Crystal; Space group; Case; Theory; Result; lab value
Ti2Si3 (111); Pmmn; -; DFT-r2SCAN; WF 4.37 eV; -
Hg2SnSiP4; I-4; -; r2SCAN+rVV10; "elongation ratio of the Wulff shape 1; flatness of the minimum-surface-energy crystal shape 1; relative area of the most exposed facet family in the Wulff construction 30 %; area-averaged γ of the equilibrium crystal shape (ECS) 0.80 J/m²; 5 nm particle formation energy 0.082 eV atom⁻¹; particle sphericity from the Wulff construction 0.97"; -
InNb3O9; P21; -; DFT-HSE06; enthalpy of formation -2.49 eV atom⁻¹; -
Sr10MnRu4O20; I4/mmm; -; DFT-r2SCAN; incompressibility 142 GPa; -
SrBi2 (021); Cmcm; -; r2SCAN+rVV10; γ_surf 0.55 J/m²; -
ZnAl2GeN4; I-42m; -; DFT-r2SCAN; "crystallographic density Dx 4.74 g/cc; energy relative to competing phases 9 meV atom⁻¹; cohesive energy 4.94 eV atom⁻¹"; -
SrAl2SiO3N2; P212121; -; DD-r2SCANH with spin-orbit coupling; calculated energy band gap 6.77 eV; -
Au9Si2O8(NO3); P1; (01-1) surface; DFT-r2SCAN; γ_surf 0.20 J/m²; -
SrMgO2; P3121; -; DFT-r2SCAN; incompressibility 95 GPa; -
Hf24InSi15; Imm2; (101) surface; DFT-r2SCAN; γ_surf 2.18 J/m²; -
AgMg2GaSe4; Pmn21; -; DFT-HSE06; magnetic moment 0.00 μB/atom; -
Nd2MnN3; Immm; -; DFT-r2SCAN; "shear elastic modulus 103 GPa; Young's modulus of elasticity 254 GPa"; -
Pt4SeS3; P-4m2; -; DFT-r2SCAN; incompressibility 137 GPa; -
CaNi5 (11-20); P6/mmm; spin-restricted; DFT-r2SCAN; WF 3.87 eV; -
HgCd2O3; R-3m; interstitial F atom; DFT-r2SCAN; "ΔV_rel(F_i) 4.0 Å³; M_tot(host cell + one F atom) − M_tot(host cell) 0.00 Bohr magnetons"; -
Sr16Ni15PdO48; Cm; -; r2SCAN+U; volume 12.1 Å³/atom; -
ZrTaN2 (110); P4/mmm; -; r2SCAN+rVV10; γ_surf 1.68 J/m²; -
LaFeTeO6; P-31c; (10-12) surface; r2SCAN+U; γ_surf 1.02 J/m²; -
In2GeSe; I-42d; -; DFT-r2SCAN; calculated Eg^dir 0.17 eV; -
HfTaAlC; P63mc; -; DFT-r2SCAN; "shear elastic modulus 127 GPa; Young's modulus of elasticity 308 GPa"; -
Nb4ZnC3; P63/mmc; -; DFT-r2SCAN; volume 12.9 Å³/atom; -
BiNiO4; I41md; -; DFT-HSE06; "calculated Eg^dir 1.54 eV; crystallographic density Dx 7.89 g/cc; energy relative to competing phases 185 meV atom⁻¹"; -
Nb5Si3; I4/mcm; -; r2SCAN+rVV10; volume 16.0 Å³/atom; volume = 16.03 Å³/atom (diffraction)
Hf3OsCu2; P4/mmm; -; DFT-r2SCAN; "energy relative to competing phases 49 meV atom⁻¹; DOS at the Fermi level 0.60 per eV per atom"; -
TiSn4O10; P-1; -; the study of doping limits (r2SCAN, against HSE06's band edges); n-type Fermi-level pinning position below the conduction band edge -0.738 eV; -
RbSr(CO3)F; P-6m2; -; DFT-HSE06; "calculated Eg^dir 5.96 eV; calculated Eg (with SOC) 5.96 eV"; -
NaCuO; I4/mmm; neutral O vacancy defect; DFT-r2SCAN; M_tot(with vacancy) − M_tot(pristine) 0.00 Bohr magnetons; -
PtSn7W8O32; C2; -; DFT-r2SCAN; "shear elastic modulus 42 GPa; Young's modulus of elasticity 108 GPa"; -
Pt2Ge3; Pnma; -; r2SCAN+rVV10; enthalpy of formation -0.42 eV atom⁻¹; -
Cs8PbMg3(SeO4)8·24H2O; P-1; -; DFT-r2SCAN; enthalpy of formation -1.25 eV atom⁻¹; -
Ni13Ga9 (010); C2/m; spin-restricted; DFT-r2SCAN; γ_surf 1.76 J/m²; -
Ga2Al4O8(O2); Pnnm; Mg dopant on an Al site; the study of a defect (r2SCAN, along one configuration coordinate); "Huang-Rhys factor of the defect 20.4; acceptor-related photoluminescence bandwidth (room temperature) 0.735 eV"; -